Simulation summary

| Formula | Symmetry | Method | Volume [Å³/atom] | observed |
|---|---|---|---|---|
| Zn2GeS4 | No. 82 | PBE | 21 | - |
| Na2MgMnSe4 | No. 12 | r2SCAN | 22 | - |
| NaAlTe2 | No. 140 | r2SCAN | 29 | - |
| SmRhBi | F-43m | PBE | 26 | - |
| NaGaTe2 | No. 140 | r²SCAN+rVV10 | 28 | - |
| AgMnFeO4 | P2/c | r²SCAN+U | 13 | - |
| BaMnFe3O7 | No. 143 | r²SCAN+U | 13 | - |
| ZrPtP | No. 194 | r2SCAN | 17 | - |
| RbNbO3 | No. 74 | r2SCAN | 34 | RbNbO3 (P-1): volume = 17.27 Å³/atom (diffraction) |
| MgPtO3 | No. 148 | vdW-DF-cx | 11 | - |
| SmSI | R-3m | PBE | 36 | volume = 32.42 Å³/atom (diffraction) |
| Sr2MgUO6 | No. 87 | PBE | 14 | - |
| VOCl2 | No. 40 | r²SCAN+U | 20 | - |
| WCo | No. 123 | r2SCAN | 13 | - |
| RhCu2 | No. 129 | r2SCAN | 12 | - |
| Li2CuSb | No. 216 | PBE | 16 | - |